Task: estimate the LDA result for ordered Ta0.5Nb0.5W (C2/m) (C2/m ordered phase, 67% dissimilar pairs) (remark: doubtful: it includes the strain energy of another functional's geometry).
Answer: energy relative to the P2/m order -3.188 meV/atom

Q: What does PBE give for Au3Co3Fe2 (Pmmm) (external pressure of 8 GPa)?
A: The volume is 13 Å³ per atom.

Task: estimate the PBE result for In2CdO4 (Fd-3m) (at the lattice parameters of ZnIn2O4).
Answer: mean distance to the nearest neighbour 2.148 Å and mean distance from the Cd site to its 4 nearest neighbours 2.144 Å

Q: What does r2SCAN give for ordered Hf0.25Zr0.75O2 (Cmmm)?
A: The lattice constant a is 7.180 Å, the lattice constant b is 10.15 Å, the lattice constant c is 3.590 Å, the density is 7.361 g/cm³ and the mean distance to the nearest neighbour is 2.190 Å.

Q: What does PBE give for MgSe (F-43m) (at the lattice parameters of MgS)?
A: The bulk modulus is 81 GPa.
As measured, MgSe (Fm-3m) has a bulk modulus of 62.8 GPa (powder, energy-dispersive X-ray diffraction under pressure).

Q: What does PBE give for Sr2AuMnGe2 (Pnma)?
A: The formation energy is -0.4 eV per atom.

Q: What does PBEsol give for NbHfN2 (P4/mmm)?
A: The formation energy is -1.6 eV per atom.

Q: What does SevenNet-0 (machine-learned potential) give for ordered In0.5Ga0.5P0.5Sb0.5 (Pm)?
A: The volume is 28 Å³ per atom.